First-principles data

Measurements on AgBi3S5 (C2/m) find a volume of 24.56 Å³/atom (293 K, diffraction). DFT (PBEsol) predicts that pavonite (AgBi₃S₅) has a volume of 24.0 Å³ per atom. DFT (r2SCAN) predicts that HeCuF₃ in R3̄c has a volume of 10.4 Å³ per atom. Experiment gives NaMnF4 (P21/c) a volume of 12.81 Å³/atom (diffraction). r²SCAN+rVV10 gives NaMnF4 in P21/c a volume of 12.6 Å³ per atom. Experimentally, Cs4Au6S5 (P31m) has a volume of 32.04 Å³/atom (diffraction). r²SCAN+rVV10 predicts that Cs₄Au₆S₅ in P31m has a volume of 31.5 Å³ per atom. Experiment gives Th3P4 (I-43d) a volume of 22.85 Å³/atom (diffraction). DFT (r2SCAN) gives Th₃P₄ (thorium(IV) phosphide) in I4̄3d a volume of 23.3 Å³ per atom. DFT (r2SCAN) predicts that ordered MnNi₂Sn₀.₅Ge₀.₅ in R3̄m has a volume of 12.8 Å³ per atom. r²SCAN+rVV10 gives Ba2AsBr in R-3m a volume of 38.0 Å³ per atom. DFT (PBE) gives NbMnRu₂ in Fm3̄m a volume of 14.8 Å³ per atom. HSEsol predicts that In₄SnTeBr₄ in I4/m has a volume of 33.2 Å³ per atom. DFT (r2SCAN) predicts that SrTa₂NbO₆ in Immm has a volume of 12.5 Å³ per atom. r²SCAN+rVV10 predicts that KPbNbTcO6 in P4mm has a volume of 12.6 Å³ per atom. When Au3Zn (Cmce) is measured, the volume is 16.26 Å³/atom (diffraction). DFT (r2SCAN) predicts that Au₃Zn in P4/mbm has a volume of 16.7 Å³ per atom. DFT (r2SCAN) predicts that ordered K₀.₅Na₀.₅LiO in P4/nmm has a volume of 11.5 Å³ per atom. Measurements on Fe3Cr2Si3O12 (Ia-3d) find a volume of 9.93 Å³/atom (diffraction). r²SCAN+U gives Fe₃Cr₂Si₃O₁₂ garnet a volume of 10.0 Å³ per atom. As measured, Na2MnCl4 (Pbam) has a volume of 22.66 Å³/atom (diffraction). r²SCAN+rVV10 gives Na₂MnCl₄ in Pbam a volume of 21.9 Å³ per atom. r²SCAN+rVV10 gives HfSiPS₂ in P3̄m1 a volume of 21.5 Å³ per atom.